| Crystal | Symmetry | Case | Functional | Remark | Result | lab value |
|---|---|---|---|---|---|---|
| CaScBi | #129 | - | DFT (r2SCAN) | - | incompressibility 46 GPa | - |
| Y6Se3S2 | #166 | (01-18) face | DFT (r2SCAN) | perhaps lowered by a distortion | γ_surf 0.8 J m-2 | - |
| Sc31TiAg32 | #229 | - | DFT (r2SCAN) | - | calculated density 6.39 g/cm^3; E_hull (compound itself excluded from the hull) 9 meV per atom; cohesive energy 3.71 eV/atom; N(EF) 0.71 per eV per atom | - |
| AlSiSe3 | #162 | neutral missing selenium atom | r2SCAN+rVV10 | - | change in net spin moment caused by a single vacancy 0.00 μ_B | - |
| Mg5ZnN4 | #59 | - | hybrid DFT (HSE06) | - | computed minimum direct band gap 2.14 eV; calculated density 3.33 g/cm^3; E_hull (compound itself excluded from the hull) 101 meV per atom | - |
| KGdPdO3 | #12 | - | DFT (r2SCAN) | - | atomic volume 15 Å³/atom | volume = 15.04 Å³/atom (294 K, diffraction) |
| Hg2CdZnS4 | #121 | - | derived from a search for surface states (r2SCAN) | - | surface-to-bulk band gap ratio (semilocal DFT) 100 % | - |
| Cd8InAl7Sb8Te8 | #1 | - | HSEsol | - | E_f -0.4 eV/atom | - |